{"formula": "HgSb₂S₄", "sg": "C2/m", "xc": "PET-OMat-S+D3(BJ) (machine-learned potential)", "lowest ω_opt(Γ) (< 0 if imaginary) [cm^-1]": 15.67}
{"formula": "Hf4ZnCu", "sg": "P4/mmm", "xc": "SevenNet-0 (machine-learned potential)", "lowest ω_opt(Γ) (< 0 if imaginary) [cm^-1]": 48.35}
{"formula": "BeOsGe", "sg": "I4mm", "xc": "HSE06 hybrid DFT", "calculated min. direct gap [eV]": 2.234}
{"formula": "wurtzite zinc(II) selenide", "sg": "P6₃mc", "xc": "DFT (PBEsol)", "V/N [A^3/atom]": 22.4, "experiment": "volume 22.39 Å³/atom (diffraction)"}
{"formula": "RuAl2", "sg": "I4/mmm", "xc": "DFT (PBEsol)", "remark": "doubtful: it relaxed to a cell whose proportions differ from the given one's by over 8%", "V/N [A^3/atom]": 13.7}
{"formula": "BeHg3TeS3", "sg": "R3m", "xc": "DFT (PBEsol)", "mh* (harmonic average over directions) [m0]": 0.851, "shear modulus (VRH average) [GPa]": 20.14, "Young's modulus (Voigt–Reuss–Hill average) [GPa]": 54.03, "highest Γ-point phonon frequency of the simulation cell [cm^-1]": 505.1, "energy of mixing ΔE_mix (reference states: BeHg₃Te₄ and BeHg₃S₄, both in space group P4̄3m) [meV per atom]": 21.07, "Voigt-Reuss-Hill Poisson ratio ν_VRH": 0.341}
{"formula": "NbNiPt", "sg": "C2/c", "xc": "HSEsol", "calculated bandgap [eV]": 0.00}
{"formula": "AsSeCl", "sg": "P2₁/m", "xc": "rev-vdW-DF2", "V/N [A^3/atom]": 24.9}
{"formula": "Y₆SnGeC₂", "sg": "Fm3̄m", "xc": "PET-OMat-S (machine-learned potential)", "transverse elastic wave velocity in the polycrystal [km/s]": 3.398, "Debye characteristic temperature from elastic data [K]": 393.2}
{"formula": "RuAl₇", "sg": "Pmmm", "xc": "PET-OMAD-S (machine-learned potential)", "remark": "without LO-TO splitting", "highest-frequency Γ mode without LO–TO splitting [cm^-1]": 422}
{"formula": "ZnSiN2", "sg": "R-3m", "xc": "PET-OMat-S (machine-learned potential)", "compression modulus [GPa]": 221}
{"formula": "W₄Se₅Te₃", "sg": "P3m1", "xc": "DFT-LDA", "calculated min. direct gap [eV]": 0.543}